We ran GGA-PBEsol on Al3AsSb2 (P3m1) and found that its mh* (harmonic average over directions) is 0.182 m₀, its G_VRH is 31.17 GPa, its polycrystalline Young's modulus (Hill) is 79.33 GPa, its single-crystal elastic constant C11 is 104.3 GPa and its single-crystal elastic constant C12 is 36.54 GPa.

When BaNi2P2 (I4/mmm) is calculated with GGA-PBEsol, the e-ph resistivity at room temperature (I ∥ ab) is 24.77 μΩ·cm, the phonon-limited resistivity along the c axis at room temperature is 49.28 μΩ·cm, the electron-phonon coupling parameter is 0.610 and the electronic mean free path ℓ at room temperature is 3.703 nm.

When Pd2CuAu (P3m1) is calculated with GGA-PBEsol, the ΘD (elastic) is 276.0 K.

When L12 CuPd3 is calculated with GGA-PBEsol, the incompressibility is 195 GPa.

When InCu2Sn (P-6m2) is calculated with r²SCAN (remark: without LO-TO splitting), the highest Γ-point phonon frequency is 221 cm-1.

We ran GGA-PBEsol on O3-NaRhO2 and found that its volume is 10.7 A^3/atom. When it is measured, the volume is 10.75 Å³/atom (diffraction).

We ran GFN1-xTB (tight binding) on ordered AlP0.5As0.5 (P-4m2) (+3% biaxial strain in the (001) plane) and found that its volume is 22.0 A^3/atom.

We ran MACE-MPA-0 (machine-learned potential) on WRu2Al (Fm-3m) and found that its lowest optical phonon frequency at Γ (imaginary shown as negative) is 107.3 cm-1.

We ran GGA-PBEsol on AlBPSb (P3m1) (at 12 GPa) and found that its theoretical Eg^dir is 1.423 eV.

When zinc-blende cadmium sulfide (F-43m) (+0.75% biaxial strain in the (110) plane) is calculated with HSE06@PBE, the theoretical Eg^dir is 1.981 eV. When unstrained CdS (cubic, F-43m) is measured, the band gap is 2.5 eV (298 K).

We ran TPSS on ordered In0.5Ga0.5N (P3m1) (-2% biaxial strain in the (0001) plane) and found that its theoretical Eg^dir is 0.242 eV. Experiment gives In0.5Ga0.5N (alloy, wurtzite, P63mc) a band gap of 1.75 eV (film, 295 K, optical absorption).

We ran GGA-PBEsol on CaBe2As2 (P-3m1) and found that its G_VRH is 48.42 GPa, its polycrystalline Young's modulus (Hill) is 119.5 GPa, its single-crystal elastic constant C11 is 162.6 GPa, its single-crystal elastic constant C12 is 32.35 GPa and its single-crystal elastic constant C13 is 34.57 GPa.